Within HSE06, a (110)-oriented surface of tetragonal W$_{5}$V$_{3}$ (space group #123) (film thickness 6.5 Å) (remark: doubtful: it includes the strain energy of another functional's geometry) is found to have an E$_{surf}$ of 3.61 J/m2. Se$_\text{V}$ in monoclinic calcium metavanadate (space group #12) (substitution level 1/6) was studied in GW (G0W0@r2SCAN), where its calculated energy gap between occupied and unoccupied states equals 1.889 eV. Hf5RhSb2 (space group I4/mcm) was studied in HSE06, where its density of states N(E) averaged over approximately E$_{F}$ ± 0.4 eV equals 0.725 states/eV per atom. A (110)-oriented surface of tetragonal BeGeSb$_{2}$ (space group #122) (film thickness 6.2 Å) was studied in PET-OMat-S (machine-learned potential), where its E$_{surf}$ equals 0.66 J/m2. KZnP (space group P-6m2) was studied in HSE06, where its volume equals 24.8 Å3/atom. Experiment gives KZnP (P63/mmc) a volume of 24.48 Å³/atom (diffraction). Within PBEsol, a (010)-oriented surface of monoclinic SnNaF$_{2}$Br (space group #11) (film thickness 8.1 Å) is found to have a mean nearest-neighbour (NN) spacing of 2.297 Å, a film thickness measured between the outermost atomic centers of 6.313 Å and a shortest interatomic contact of 2.083 Å. The (010) surface of YC (space group C2/m) (7.0 Å film) was studied in HSE06, where its WF equals 3.15 eV. C$_\text{N}$ (6-fold site) in trigonal HfZnN$_{2}$ (space group #156) (substitution level 1/18) was studied in LDA (remark: doubtful: the moment doesn't fit the electron count, so bands are partly filled on this k-mesh), where its net spin magnetisation per cell equals 0.554 μ_B and its maximum spin magnetic moment on a single atom equals 0.126 μ_B. A (110)-oriented surface of tetragonal sodium gallate (space group #122) (film thickness 3.7 Å) was studied in r2SCAN, where its ionization energy equals 5.73 eV. Within r2SCAN+D3(BJ)-ATM+SOC, a nanosheet of monoclinic ordered MoS$_{1.25}$Se$_{0.5}$Te$_{0.25}$ (space group #6) (2-layer slab) is found to have a cleavage energy E$_{cl}$ of 0.33 J/m2. A (001)-oriented surface of monoclinic Ga$_{3}$La (space group #12) (film thickness 13.9 Å) was studied in r2SCAN, where its E$_{surf}$ equals 1.01 J/m2. monoclinic ordered Hg$_{0.125}$Zn$_{0.875}$S$_{0.875}$Te$_{0.125}$ (space group #6) was studied in rMS-RPBEl, where its calculated maximum gap around the Fermi energy equals 0.777 eV and its calculated energy gap between occupied and unoccupied states equals 0.777 eV. Within PBEsol, a neutral P vacancy (next to 2 La and 4 Y) in LaYP2 (space group P4/mmm) (32-atom cell) is found to have a density of states N(E) averaged over approximately E$_{F}$ ± 0.4 eV of 0.276 states/eV per atom. Within r2SCAN, neutral V$_\text{Fe}$ in tetragonal FeBaP (space group #129) (relative to the pure elements, supercell of 24 atoms) is found to have a formation energy E$_{f}$ of 1.17 eV. Al$_\text{Ga}$ (10-fold site) in tetragonal Ga$_{6}$Zn$_{2}$Ba (space group #123) (substitution level 1/24) was studied in r2SCAN, where its ΔE$_{sub}$ equals -0.13 eV. Within r2SCAN+rVV10, a (010)-oriented surface of orthorhombic NiYMg$_{2}$ (space group #63) (film thickness 9.9 Å) (remark: doubtful: it includes the strain energy of another functional's geometry) is found to have an E$_{surf}$ of 1.08 J/m2. A (110) film of Pd3Te (about 14 Å thick, with Pt for the outermost Pd) was studied in HSE06 (remark: doubtful: the cells may differ in a second way, such as a distortion that only some of them made, so their differences needn't come from the stated change), where its WF equals 4.76 eV. monoclinic Ti$_{3}$KO$_{6}$ (space group #11) was studied in PBEsol, where its bulk modulus K equals 104 GPa. Neutral V$_\text{C}$ in monoclinic Si$_{4}$C (space group #5) (cell size N$_{atoms}$ = 40) was studied in DD-r2SCANH, where its calculated maximum gap around the Fermi energy equals 0.374 eV and its calculated energy gap between occupied and unoccupied states equals 0.374 eV. Measurements on Si0.8C0.2 (alloy, amorphous) find a band gap of 2.0 eV (film, plasma-deposited from SiH4 and C2H4). A neutral N interstitial in La5Ru2Zn (space group Fmmm) (32-atom cell, from the pure elements) was studied in MACE-MPA-0 (machine-learned potential), where its formation energy E$_{f}$ equals -1.68 eV. Within PBEsol, the (10-10) surface of Au2Sn3 (space group R-3c) (8.4 Å film) is found to have a WF of 4.23 eV. Within BEEF-vdW, Zn$_\text{Ga}$ in hexagonal Ga$_{3}$Pd$_{2}$Ca (space group #191) (substitution level 1/18) is found to have a density of states N(E) averaged over approximately E$_{F}$ ± 0.4 eV of 0.437 states/eV per atom. Within r2SCAN, Si substituting for B in AlBAs2 (space group P-4m2) (1 in 8) is found to have a unit-cell parameter a of 3.721 Å, a lattice constant c of 10.68 Å, an average distance from the dopant site to its 4 nearest neighbors of 2.376 Å and a relative change in volume per atom of 2.474 %. A (001)-oriented surface of orthorhombic WTi$_{3}$ (space group #63) (film thickness 8.8 Å) was studied in r2SCAN, where its mean nearest-neighbour (NN) spacing equals 2.607 Å, its film thickness measured between the outermost atomic centers equals 6.641 Å and its shortest interatomic contact equals 2.586 Å.